DFT results

[MACE-MPA-0 (machine-learned potential)] TiNbO4 (No. 166): polycrystalline shear modulus in the Voigt-Reuss-Hill approximation = 61.13 GPa, Young's modulus (Voigt–Reuss–Hill average) = 168.8 GPa, stiffness matrix element C11 = 316.5 GPa, stiffness matrix element C12 = 161.9 GPa, stiffness matrix element C13 = 223.3 GPa, stiffness matrix element C33 = 268.7 GPa
[MACE-MPA-0 (machine-learned potential)] NiPdGe2Co4O8 (No. 12): polycrystalline shear modulus in the Voigt-Reuss-Hill approximation = 61.03 GPa, Young's modulus (Voigt–Reuss–Hill average) = 161.7 GPa
[LDA] monoclinic InSe (C2/m): polycrystalline shear modulus in the Voigt-Reuss-Hill approximation = 18.26 GPa, Young's modulus (Voigt–Reuss–Hill average) = 46.47 GPa, Hill-averaged Poisson ratio = 0.272
[PBE] SnGeO4 (No. 65): polycrystalline shear modulus in the Voigt-Reuss-Hill approximation = 93.09 GPa, Young's modulus (Voigt–Reuss–Hill average) = 236.8 GPa, Hill-averaged Poisson ratio = 0.272, polycrystalline longitudinal sound velocity = 6.901 km/s, transverse sound velocity vt of the polycrystalline aggregate = 3.861 km/s
[MACE-MPA-0 (machine-learned potential)] dicalcium silicate (No. 14): polycrystalline shear modulus in the Voigt-Reuss-Hill approximation = 42.24 GPa, Young's modulus (Voigt–Reuss–Hill average) = 108.9 GPa, Hill-averaged Poisson ratio = 0.289, polycrystalline longitudinal sound velocity = 6.984 km/s, transverse sound velocity vt of the polycrystalline aggregate = 3.804 km/s, elastic Debye temperature θD = 524.2 K [experiment: Ca2SiO4 (phase not stated): Young's modulus = 140 GPa]
[PET-OMat-S (machine-learned potential)] CsLiTa2O6 (No. 225), at a pressure of 2.5 GPa: polycrystalline shear modulus in the Voigt-Reuss-Hill approximation = 119.8 GPa, Young's modulus (Voigt–Reuss–Hill average) = 298.6 GPa, stiffness matrix element C11 = 407.2 GPa, stiffness matrix element C12 = 90.60 GPa, stiffness matrix element C44 = 99.30 GPa, Hill-averaged Poisson ratio = 0.246
[EAM (force field)] face-centered cubic cobalt: polycrystalline shear modulus in the Voigt-Reuss-Hill approximation = 59.93 GPa, Young's modulus (Voigt–Reuss–Hill average) = 161.5 GPa, stiffness matrix element C11 = 213.5 GPa, stiffness matrix element C12 = 157.5 GPa, stiffness matrix element C44 = 99.10 GPa, Hill-averaged Poisson ratio = 0.347 [experiment: Young's modulus = 199.7 GPa (β (fcc), 298 K), C11 = 225 GPa (298 K), C12 = 160 GPa (298 K), C44 = 92 GPa (298 K), Poisson's ratio = 0.337 (β (fcc), 298 K); Co (P63/mmc): shear modulus = 75 GPa]
[PET-OMat-S (machine-learned potential)] PtCo3Sn2Si2 (No. 6): polycrystalline shear modulus in the Voigt-Reuss-Hill approximation = 53.01 GPa, Young's modulus (Voigt–Reuss–Hill average) = 140.5 GPa, Hill-averaged Poisson ratio = 0.325, polycrystalline longitudinal sound velocity = 4.777 km/s, transverse sound velocity vt of the polycrystalline aggregate = 2.430 km/s, elastic Debye temperature θD = 326.0 K
[SevenNet-l3i5+D3(BJ) (machine-learned potential)] Zn2HfSnO6 (No. 146): polycrystalline shear modulus in the Voigt-Reuss-Hill approximation = 71.01 GPa, Young's modulus (Voigt–Reuss–Hill average) = 187.3 GPa, stiffness matrix element C11 = 291.7 GPa, stiffness matrix element C12 = 142.2 GPa, stiffness matrix element C13 = 118.2 GPa, stiffness matrix element C33 = 228.5 GPa
[PET-OMAD-S (machine-learned potential)] HfMo2SnS8 (C2/m): polycrystalline shear modulus in the Voigt-Reuss-Hill approximation = 23.58 GPa, Young's modulus (Voigt–Reuss–Hill average) = 58.56 GPa
[SevenNet-0 (machine-learned potential)] Zr10Al3P3 (No. 189): polycrystalline shear modulus in the Voigt-Reuss-Hill approximation = 29.26 GPa, Young's modulus (Voigt–Reuss–Hill average) = 80.05 GPa, stiffness matrix element C11 = 157.1 GPa, stiffness matrix element C12 = 104.1 GPa, stiffness matrix element C13 = 69.10 GPa, stiffness matrix element C33 = 126.8 GPa
[PET-OMAD-S (machine-learned potential)] Pt6GeSb (No. 107): polycrystalline shear modulus in the Voigt-Reuss-Hill approximation = 34.92 GPa, Young's modulus (Voigt–Reuss–Hill average) = 98.82 GPa, stiffness matrix element C11 = 238.9 GPa, stiffness matrix element C12 = 222.0 GPa, stiffness matrix element C13 = 158.0 GPa, stiffness matrix element C33 = 216.5 GPa
[SevenNet-l3i5 (machine-learned potential)] Nb3Si (Pm-3m) (remark: doubtful: the cell is unstable against strain in DFT): polycrystalline shear modulus in the Voigt-Reuss-Hill approximation = 13.61 GPa, Young's modulus (Voigt–Reuss–Hill average) = 39.82 GPa, stiffness matrix element C11 = 184.6 GPa, stiffness matrix element C12 = 175.5 GPa, stiffness matrix element C44 = 27.20 GPa, Hill-averaged Poisson ratio = 0.463
[PBEsol] NaCuO (No. 123): polycrystalline shear modulus in the Voigt-Reuss-Hill approximation = 37.60 GPa, Young's modulus (Voigt–Reuss–Hill average) = 94.65 GPa, highest phonon frequency at q = 0 for the cell used in the calculation = 776.5 1/cm, Hill-averaged Poisson ratio = 0.259, polycrystalline longitudinal sound velocity = 5.340 km/s, transverse sound velocity vt of the polycrystalline aggregate = 3.047 km/s
[PET-MAD-S 1.6 (machine-learned potential)] Sn3C2Ge (No. 156): polycrystalline shear modulus in the Voigt-Reuss-Hill approximation = 45.77 GPa, Young's modulus (Voigt–Reuss–Hill average) = 117.2 GPa, stiffness matrix element C11 = 148.7 GPa, stiffness matrix element C12 = 50.81 GPa, stiffness matrix element C13 = 52.70 GPa, stiffness matrix element C33 = 195.0 GPa
[MACE-MPA-0 (machine-learned potential)] PbTaO3 (No. 221): polycrystalline shear modulus in the Voigt-Reuss-Hill approximation = 60.93 GPa, Young's modulus (Voigt–Reuss–Hill average) = 164.3 GPa, stiffness matrix element C11 = 295.5 GPa, stiffness matrix element C12 = 123.2 GPa, stiffness matrix element C44 = 48.19 GPa, Hill-averaged Poisson ratio = 0.348
[GFN1-xTB (tight binding)] bct carbon (No. 139): polycrystalline shear modulus in the Voigt-Reuss-Hill approximation = 429.7 GPa, Young's modulus (Voigt–Reuss–Hill average) = 999.0 GPa, stiffness matrix element C11 = 1035 GPa, stiffness matrix element C12 = 230.7 GPa, stiffness matrix element C13 = 168.9 GPa, stiffness matrix element C33 = 1239 GPa [experiment: C (diamond, Fd-3m): shear modulus = 533.4 GPa (isotropic average), Young's modulus = 1180 GPa (polycrystal, CVD diamond)]
[r2SCAN] cubic aluminum nitride (No. 216): polycrystalline shear modulus in the Voigt-Reuss-Hill approximation = 134.6 GPa, Young's modulus (Voigt–Reuss–Hill average) = 333.1 GPa, stiffness matrix element C11 = 310.2 GPa, stiffness matrix element C12 = 161.8 GPa, stiffness matrix element C44 = 200.5 GPa [experiment: AlN (P63mc): shear modulus = 130 GPa (polycrystal, ultrasonic); AlN (hexagonal, P63mc): Young's modulus = 308 GPa (ceramic)]
[PET-OMAD-S (machine-learned potential)] beta-nickel monoaluminide: polycrystalline shear modulus in the Voigt-Reuss-Hill approximation = 61.54 GPa, Young's modulus (Voigt–Reuss–Hill average) = 163.1 GPa, stiffness matrix element C11 = 187.7 GPa, stiffness matrix element C12 = 139.6 GPa, stiffness matrix element C44 = 113.2 GPa [experiment: shear modulus = 71.5 GPa (B2, 298 K), Young's modulus = 206 GPa (B2), C11 = 199 GPa, C12 = 135.4 GPa (single crystal), C44 = 113 GPa (β2 (CsCl type), single crystal, 298 K)]
[PET-OMat-S (machine-learned potential)] Cu2GaAl2 (No. 156): polycrystalline shear modulus in the Voigt-Reuss-Hill approximation = 29.01 GPa, Young's modulus (Voigt–Reuss–Hill average) = 78.83 GPa, stiffness matrix element C11 = 142.2 GPa, stiffness matrix element C12 = 81.09 GPa, stiffness matrix element C13 = 53.35 GPa, stiffness matrix element C33 = 176.7 GPa
[PET-OMAD-S (machine-learned potential)] SiPSe3 (No. 14): polycrystalline shear modulus in the Voigt-Reuss-Hill approximation = 12.02 GPa, Young's modulus (Voigt–Reuss–Hill average) = 29.91 GPa, Hill-averaged Poisson ratio = 0.244, polycrystalline longitudinal sound velocity = 2.911 km/s, transverse sound velocity vt of the polycrystalline aggregate = 1.694 km/s, elastic Debye temperature θD = 195.4 K
[Stillinger-Weber (force field)] Cd2ZnS3 (Imm2): polycrystalline shear modulus in the Voigt-Reuss-Hill approximation = 33.94 GPa, Young's modulus (Voigt–Reuss–Hill average) = 86.80 GPa, Hill-averaged Poisson ratio = 0.279, polycrystalline longitudinal sound velocity = 4.879 km/s, transverse sound velocity vt of the polycrystalline aggregate = 2.703 km/s, elastic Debye temperature θD = 315.1 K
[PET-OMAD-S (machine-learned potential)] L12 Pd3Sn (Pm-3m): polycrystalline shear modulus in the Voigt-Reuss-Hill approximation = 63.54 GPa, Young's modulus (Voigt–Reuss–Hill average) = 169.4 GPa, stiffness matrix element C11 = 235.3 GPa, stiffness matrix element C12 = 136.1 GPa, stiffness matrix element C44 = 75.02 GPa, Hill-averaged Poisson ratio = 0.333
[SevenNet-l3i5 (machine-learned potential)] InAl3O6 (No. 8): polycrystalline shear modulus in the Voigt-Reuss-Hill approximation = 54.38 GPa, Young's modulus (Voigt–Reuss–Hill average) = 145.8 GPa, Hill-averaged Poisson ratio = 0.341, polycrystalline longitudinal sound velocity = 7.073 km/s, transverse sound velocity vt of the polycrystalline aggregate = 3.477 km/s, elastic Debye temperature θD = 526.4 K